Simulation summary

r2SCAN+SOC run on hexagonal V2RhC in P6_3/mmc finished: volume per atom = 11.4 Å³/atom
TPSS run on fluorite-type nickel disilicide, under biaxial strain of +0.75% in the (110) plane finished: volume per atom = 13.2 Å³/atom; vs measured: unstrained NiSi2 (Fm-3m): volume 13.17 Å³/atom (diffraction)
DFT-PBEsol run on orthorhombic TiIrRhCu in Pmmm finished: volume per atom = 13.4 Å³/atom
DFT-r2SCAN run on Mg4Mn4Sn3Ge in I4mm finished: volume per atom = 20.4 Å³/atom
DFT-r2SCAN run on tetragonal GeTe2 (germanium ditelluride) in P4_12_12 finished: volume per atom = 35.1 Å³/atom
DFT-r2SCAN run on CsGaH2 in Cmcm finished: volume per atom = 22.5 Å³/atom
PET-MAD-S 1.6 (machine-learned potential) run on trigonal Pt3Ag2Cu in P-3m1, ε_[11-20] = +1%, uniaxial finished: volume per atom = 15.3 Å³/atom
DFT-r2SCAN run on tetragonal MgAl2Se4 in I-42m finished: volume per atom = 25.2 Å³/atom
HSE06+D3 run on monoclinic TaOI2 in C2/m finished: volume per atom = 27.5 Å³/atom; vs measured: volume 26.61 Å³/atom (293 K, diffraction)
DFT (LDA) run on tetragonal ordered In0.5Al0.5P in I-42d, under biaxial strain of +3% in the (001) plane finished: volume per atom = 22.8 Å³/atom
MS-PBEl run on hexagonal NbCd2 in P6/mmm finished: volume per atom = 19.4 Å³/atom
DFT-r2SCAN run on MoN2 in P63/mmc, at 10 GPa finished: volume per atom = 9.2 Å³/atom